Simulation summary

## Y3GeN3O2 (Fmm2, orthorhombic), under biaxial strain of +0.75% in the (001) plane
DFT (r2SCAN) results
hole mass (harmonic mean over directions): 0.994 m_e
energy relative to the unstrained cell: 1.287 meV/atom
mean in-plane stress, positive in tension: 2.442 GPa

## ZrGeSiO6 (P2, monoclinic)
DFT-PBE results
electron effective mass: 0.79 m_e

## GeZrTi2O8 (I-4m2, tetragonal), in the HfZrTi2O8 lattice
DFT-PBEsol results
hole mass (harmonic mean over directions): 2.102 m_e

## PbTiO3 (Amm2, orthorhombic), in the BaTiO3 lattice
GLLB-SC results
hole mass (harmonic mean over directions): 0.616 m_e

## Li2MnFeO4 (P2, monoclinic), under uniaxial strain of +1.5% in the [010] direction
PET-OMat-S (machine-learned potential) results
volume: 9.5 Å³/atom

## Mn3NiN (P-4m2)
SevenNet-l3i5 (machine-learned potential) results
remark: doubtful
volume: 11.3 Å³/atom
measured: Mn3NiN (Pm-3m): volume 11.74 Å³/atom (diffraction)

## Sc3InGaN5 (I4mm, tetragonal), under uniaxial strain of +1% in the [001] direction
DFT-PBEsol results
energy relative to the unstrained cell: 0.816 meV/atom
uniaxial stress, positive in tension: 2.532 GPa

## SrNi2C2 (Fddd)
DFT-PBE results
volume: 12.4 Å³/atom

## RuN (F-43m)
DFT-PBEsol results
volume: 11.4 Å³/atom

## ordered W0.5Mo0.5Se2 (P-3m1, trigonal)
AM05 results
remark: doubtful: it includes the strain energy of another functional's geometry
formation energy: -0.64 eV/atom

## IrPt (C2/m, monoclinic), 4 GPa
DFT-PBE results
lattice constant a: 9.123 Å
lattice constant b: 2.770 Å
lattice constant c: 4.777 Å
density: 21.64 g/cm³
mean distance to the nearest neighbour: 2.698 Å
shortest distance from Pt to its first shell of neighbours: 2.717 Å

## Ru2CoNiSi8 (C2/m)
MACE-MPA-0 (machine-learned potential) results
formation energy: -0.38 eV/atom